DFT results

Compound  Symmetry  System  Theory  Remark  Result  experiment
tetragonal barium peroxide(001)  I4/mmm, no. 139  10.1 Å film  PBEsol  -  calculated band gap 2.2 eV  -
CoNiGeSi  Pmn21  -  r2SCAN  -  calculated band gap 0.0 eV  -
Fe3AlH  Pm-3m  neutral Al-on-Fe antisite, 40-atom cell  PBEsol  -  N(E) within ~0.4 eV of E_F 0.802 states/eV per atom; spin polarization ratio near the Fermi energy -63.52 %; total magnetic moment per cell 43.79 μB; largest atomic spin magnetic moment 2.126 μB  -
β-tin(100)  I41/amd, no. 141  8.9 Å film  CHGNet 0.3.0 (machine-learned potential)  -  surface formation energy 0.2 J/m2  Sn (I41/amd): mean surface energy 0.685 J/m² (solid-vapour, at the melting point)
Al2Li3  R-3m, no. 166  -  PBE  -  ΔH_f -0.2 eV per atom  -
Hf2TiC3  P-3m1  -  r2SCAN+rVV10  -  N(E) within ~0.4 eV of E_F 0.128 states/eV per atom  -
ferroelectric lithium tantalate(11-20)  R3c, no. 161  10.3 Å film  PBE0@PBE  -  calculated band gap 6.1 eV  bulk LiTaO3 (R3c): optical gap 4.64 eV (single crystal, optical absorption)
N3Sc2Y  P-3m1, no. 164  point defect H_i^0, 36-atom cell, from the pure elements  PBEsol  -  formation energy 0.4 eV  -
CuNiO4  Imma, no. 74  -  PBEsol  doubtful  N(E) within ~0.4 eV of E_F 0.493 states/eV per atom; spin polarization ratio near the Fermi energy 28.66 %  -
wurtzite gallium(III) arsenide(11-20)  P63mc, no. 186  10.0 Å film  PBE+D3  -  ionization energy 5.1 eV  GaAs (F-43m): ionisation energy 5.56 eV
GaPtSrZn(11-20)  R3m, no. 160  8.7 Å film  r2SCAN+SOC  doubtful  N(E) within ~0.2 eV of E_F 0.504 states/eV per atom  -
ordered Cd0.5Hg0.5Te(11-20)  R3m, no. 160  9.4 Å film  HSE06  -  calculated direct gap E_g,dir 1.546 eV  -
Bi2S3 (bismuth(III) sulfide)  -  atomically thin sheet  r2SCAN  -  ionization energy 6.1 eV  -
ordered Al0.5In0.5ScO3  Cm, no. 8  -  MACE-MPA-0 (machine-learned potential)  -  bulk modulus B_0 81 GPa  -
SiO2  Cc  (010) surface, 4.4 Å film  SevenNet-0 (machine-learned potential)  -  surface formation energy 0.5 J/m2  SiO2 (amorphous): mean surface energy 0.259 J/m² (296 K, surface enthalpy, dried precipitated silica gel, heat of solution calorimetry)
Y2O3 (yttria)  R-3c, no. 167  (0001) surface, 10.1 Å film  optB86b-vdW  doubtful: it includes the strain energy of another functional's geometry  surface formation energy 1.7 J/m2  Y2O3 (cubic, Ia-3): mean surface energy 1.66 J/m² (surface enthalpy)
NiPd2PtSi4  Pm, no. 6  -  PBEsol  -  average distance between Si and its 6 nearest neighbours 2.466 Å  -
AuNaTe  P63/mmc, no. 194  point defect I_Te, 1 in 8  PBEsol  doubtful  energy of substitution 0.3 eV  -
Ge2NiPd  Pmn21, no. 31  -  optB88-vdW  -  calculated band gap 0.0 eV  -
LaNi2SiSn(100)  I4mm, no. 107  4.3 Å film  PBE  -  N(E) within ~0.2 eV of E_F 0.682 states/eV per atom  -
WMoSi4  -  (010) film, about 8 Å thick ({001} on the underlying tetragonal axes), with Al for the outermost Si  PBEsol  doubtful  N(E) within ~0.2 eV of E_F 0.772 states/eV per atom  -
Fe (iron)  Fm-3m, no. 225  -  r2SCAN  doubtful  N(E) within ~0.4 eV of E_F 1.563 states/eV per atom  -
CaB6 (calcium hexaboride)  Pm-3m, no. 221  (110) surface, 11.7 Å film  rSCAN  doubtful: it includes the strain energy of another functional's geometry  surface formation energy 3.1 J/m2  -
MgZnO2  P3m1  -  PBE  -  length of lattice vector a 3.298 Å; c-axis length 15.64 Å  -
ordered Sb2Se0.25S0.25Te2.5  P-1, no. 2  -  PET-OMAD-S+D3(BJ) (machine-learned potential)  -  ΔH_f -0.1 eV per atom  -
orthorhombic nickel germanide(001)  Pnma, no. 62  11.5 Å film  PBE  doubtful: it includes the strain energy of another functional's geometry  surface formation energy 1.4 J/m2  -
ordered ZnSe0.5S0.5  P-4m2, no. 115  -  PBEsol  -  ε(0) 10  -
Mg12CdAgIn2  I4/mmm  -  LDA  -  calculated band gap 0.0 eV  -
ordered W0.5Mo0.5Sb(11-20)  P-6m2, no. 187  5.4 Å film  PBE  -  N(E) within ~0.2 eV of E_F 0.621 states/eV per atom  -
MgGeN2 (magnesium germanium nitride)  P3m1, no. 156  -  HSE06@PBE  -  calculated direct gap E_g,dir 1.386 eV  MgGeN2 (Pna21): band gap 4.28 eV (film, optical transmittance)
IrPtSi2  Pmn21, no. 31  -  PBEsol  -  length of lattice vector a 3.537 Å; unit cell dimension b 5.421 Å; c-axis length 6.018 Å; ρ_calc 12.77 g/cc; average nearest-neighbor distance ⟨d_NN⟩ 2.400 Å; shortest nearest-neighbor distance 2.399 Å  -
L21 Co2GeZn  -  -  LDA  -  N(E) within ~0.2 eV of E_F 0.646 states/eV per atom; mean Fermi speed 2.679 10⁵ m/s  -